Calculated properties

Sn8SSe3Te4 (R-3m), on the lattice of Pb8SSe3Te4 / HSE / theoretical band gap: 0.20 eV
PbZn2SeTe2 (P3m1, #156) / HSE / theoretical band gap: 0.00 eV
CaAuLi (Cm, #8) / GGA-PBEsol / theoretical band gap: 0.00 eV [experiment: CaAuLi (Pnma): band gap 0 eV (metallic, no gap)]
Bi2STeF2 (P3m1) / r2SCAN+rVV10 / theoretical band gap: 1.45 eV
HfS (P6_3/mmc, #194) / LAK / theoretical band gap: 0.00 eV
CaLaAsTe (R3m, #160) / HSE / theoretical band gap: 1.32 eV
Mg2ZnBN3 (P6_3/mmc, #194) / optB86b-vdW / theoretical band gap: 0.95 eV
TiPd7 (Fm-3m, #225), +1.5% biaxial strain parallel to (001) / HSE / theoretical band gap: 0.00 eV
B1 AlN, +0.8% uniaxial deformation along [111] / PBE0 / theoretical band gap: 6.61 eV [experiment: unstrained AlN (2H, P63mc): band gap 6.2 eV (300 K)]
Hf3Nb5Ru4 (I4/mmm, #139), -1% uniaxial deformation along [001] / HSE / theoretical band gap: 0.00 eV
Sr2CaO3 (P-3m1, #164) / HLE17 / theoretical band gap: 4.33 eV
Ba3Sb2O8 (R-3m, #166), (0001) biaxial strain, ε_∥ = +2.4%, ε_⊥ = 0 / r2SCAN+rVV10 / theoretical band gap: 3.51 eV
Zn4Hg2Se4TeS (Cm, #8) / WC / theoretical band gap: 0.00 eV
Hf2Zr4TiVN4 (Imm2, #44) / AM05 / theoretical band gap: 0.00 eV
Pd4InGaAl4 (C2/m), at 6 GPa / HSE / theoretical band gap: 0.00 eV
Pb2SnSTe2 (Imm2) / rev-vdW-DF2 / theoretical band gap: 0.17 eV
CuAlS2 (P63/mmc), +2.4% uniaxial strain along [11-20] / HSE / theoretical band gap: 2.42 eV [experiment: unstrained CuAlS2 (I-42d): band gap 3.49 eV (300 K, optical)]
NaCsSeO4 (I-4) / HSE / theoretical band gap: 5.79 eV
Cu3AsTe2Se2 (C2, #5) / HSE (remark: doubtful) / theoretical band gap: 0.26 eV
8H-ZnS (P63mc) / DD-RSH-CAM / theoretical band gap: 4.10 eV [experiment: band gap 3.83 eV (8H)]
Mg2NbPb (C2/m, #12) / PBEsol+DMFT / theoretical band gap: 0.00 eV
Ti3CrN4 (Pm-3m, #221) / HSE / theoretical band gap: 0.00 eV
BaTe3 (P-42_1m, #113) / HSE (remark: doubtful: the result may owe much to the strain of another method's geometry) / theoretical band gap: 1.22 eV
TaMnIrAl (F-43m), +0.75% uniaxial strain along [111] / HSE / theoretical band gap: 0.93 eV